16H polytype of CdI2 (P63mc): calculated and measured properties

Lattice constant c. Experiment gives 54.68 Å (diffraction). Calculations give 56.44 Å with HSE06+D3.

Lattice constant a. Measurements give 4.24 Å (diffraction). Calculations give 4.275 Å with HSE06+D3.

Volume. Measurements give 35.47 Å³/atom (diffraction). Calculations give 36.21 Å³/atom with r²SCAN+D3(BJ), 35.88 Å³/atom with r²SCAN+rVV10, 34.21 Å³/atom with DFT-LDA, 35.52 Å³/atom with PET-MAD-S 1.6+D3(BJ) (machine-learned potential), 37.23 Å³/atom with HSE06+D3 and 36.57 Å³/atom with rVV10.